DFT results

* gallium orthotantalate (space group Pbcn, orthorhombic): HSEsol computed least direct gap 4.70 eV, computed band gap with spin-orbit coupling 4.66 eV, density 8.44 g/cm³, energy above competing phases 19 meV/atom; vs measured: GaTaO4 (P2/c): band gap = 4.61 eV (powder, diffuse reflectance)
* Eu2HClF2 (space group P-3m1, trigonal): r2SCAN meta-GGA density 6.04 g/cm³, energy above competing phases 72 meV/atom, cohesive energy 4.50 eV/atom
* Mn-Co compound MnCo (space group Pm-3m, cubic): r2SCAN meta-GGA magnetic moment 2.70 μB per atom
* gallium oxide chloride (space group Pca2_1, orthorhombic): HSE06 hybrid DFT computed band gap 4.37 eV
* BeC2N4H2 (space group Cc): DFT (PBE) density 1.20 g/cm³, cohesive energy 5.24 eV/atom
* molybdenum ruthenium germanide MoRuGe (space group Pnma, orthorhombic), non-spin-polarized: r2SCAN meta-GGA bulk modulus 239 GPa
* calcium lanthanum antimonide Ca4LaSb4 (space group P6_322, hexagonal): r2SCAN+rVV10 magnetic moment 0.00 μB per atom
* manganese chromium selenide MnCr2Se4 (space group Fd-3m, cubic): r2SCAN+rVV10 formation energy -0.89 eV per atom
* lithium thallium oxide LiTlO2 (space group Pmc2_1, orthorhombic): r2SCAN meta-GGA computed band gap 0.85 eV
* barium yttrium oxide Ba3Y4O9 (space group R32, rhombohedral), temperature: 1200: PET-MAD corrected by r2SCAN, by classical dynamics at 300 K linear thermal expansion at 300 K in dynamics under a potential corrected by DFT 10.4 10⁻⁶/K
* CGSe (space group Pna2_1, orthorhombic): HSE06 hybrid DFT computed least direct gap 1.46 eV; vs measured: CuGaSe2 (chalcopyrite, I-42d): band gap = 1.67 eV
* cesium iridium oxide Cs3IrO5 (space group P4/mbm, tetragonal): r2SCAN meta-GGA density 5.33 g/cm³, cohesive energy 3.66 eV/atom
* europium nickel silicide EuNi2Si2 (space group I4/mmm, tetragonal): DFT (PBE) magnetic moment 0.00 μB per atom
* CdMn3S4 (space group I-42m): r2SCAN meta-GGA density 3.77 g/cm³, energy above competing phases 10 meV/atom, cohesive energy 3.85 eV/atom
* lanthanum titanium osmium oxide LaTiOsO6 (space group F-43m, cubic): r2SCAN meta-GGA formation energy -2.58 eV per atom
* MgAgAs (space group F-43m): HSE06 hybrid DFT computed least direct gap 0.17 eV